{"formula": "BaTm₂ZnO₅", "sg": "Pnma, #62", "xc": "DFT-LDA", "formation energy per atom [eV atom⁻¹]": -3.31}
{"formula": "rock-salt YbTe", "xc": "HSE06, corrected for spin-orbit coupling", "formation energy per atom [eV atom⁻¹]": -1.75}
{"formula": "GdFeO3", "sg": "Pnma", "xc": "HSEsol", "formation energy per atom [eV atom⁻¹]": -2.78, "experiment": "formation enthalpy -1370 kJ/mol (compiled experimental thermochemistry)"}
{"formula": "tetragonal gamma-LiAlO₂", "xc": "r2SCAN meta-GGA", "formation energy per atom [eV atom⁻¹]": -2.97, "experiment": "formation enthalpy -1190 kJ/mol (298 K, Kubaschewski's thermochemical tables)"}